When GaAs (F-43m) is measured, the formation enthalpy is -17 kcal/mol (298 K).
Task: estimate the rVV10 result for zinc-blende GaAs in F-43m.
Answer: formation energy from the elements -0.3 eV/atom

In the lab, IKO3 (P1) shows a formation enthalpy of -501.4 kJ/mol (298 K).
Task: estimate the DFT (PBE) result for rhombohedral IKO3 in R3m.
Answer: formation energy from the elements -0.9 eV/atom

Experimentally, PrPt (Cmcm) has a formation enthalpy of -206.9 kJ/mol, or -1.072 eV/atom (298 K, high temperature calorimetry).
Task: estimate the DFT-LDA result for PrPt in Pnma.
Answer: formation energy from the elements -1.1 eV/atom

Q: What does DFT (PBE) give for MoO7TeZn2 in P2_1?
A: The formation energy from the elements is -1.5 eV/atom.

In the lab, S2Th (Pnma) shows a formation enthalpy of -627.6 kJ/mol (orthorhombic, 298 K).
Task: estimate the DFT (PBE) result for cotunnite-type S2Th.
Answer: formation energy from the elements -2.0 eV/atom

When PdS2 (Pbca) is measured, the formation enthalpy is -78.21 kJ/mol (298 K, experimental value quoted from the compilation of Kubaschewski et al.).
Q: What does PBE+D3 give for orthorhombic PdS2?
A: The formation energy from the elements is -0.3 eV/atom.

Q: What does MS2 give for Cd2Re2O7 in Fd-3m?
A: The formation energy from the elements is -1.3 eV/atom.

When Cl3V (R-3) is measured, the formation enthalpy is -580.8 kJ/mol (298 K, standard value quoted from the CRC Handbook).
Q: What does PBE+U give for Cl3V in R-3?
A: The formation energy from the elements is -1.5 eV/atom.

Experiment gives ORb2 (Fm-3m) a formation enthalpy of -339 kJ/mol (298 K, Kubaschewski thermochemical tables).
Q: What does r2SCAN meta-GGA give for antifluorite ORb2?
A: The formation energy from the elements is -1.1 eV/atom.

Q: What does DFT (PBE) give for Cl7Nb3Se5 in P2_1/m (remark: it relaxed far from the starting structure)?
A: The formation energy from the elements is -1.0 eV/atom.

Q: What does MS2 give for orthorhombic Br3CsPb in Pnma?
A: The formation energy from the elements is -1.3 eV/atom.

When EuS (Fm-3m) is measured, the formation enthalpy is -2.313 eV/atom (298 K).
Q: What does DFT (PBEsol) give for rock-salt EuS in Fm-3m?
A: The formation energy from the elements is -2.3 eV/atom.

Task: estimate the optB88-vdW result for A15 AuZr3.
Answer: formation energy from the elements -0.4 eV/atom

As measured, Se2W (P63/mmc) has a formation enthalpy of -185.3 kJ/mol (298 K).
Q: What does vdW-DF3-opt2 give for 2H-Se2W?
A: The formation energy from the elements is -0.6 eV/atom.

In experiments on TeCl4 (C2/c), the formation enthalpy is -324 kJ/mol (298 K).
Task: estimate the r²SCAN, corrected for spin-orbit coupling result for TeCl4 in C2/c.
Answer: formation energy from the elements -0.7 eV/atom

Q: What does optB88-vdW give for Aurivillius-phase Bi2Nb2O9Sr in Cmc2_1?
A: The formation energy from the elements is -2.5 eV/atom.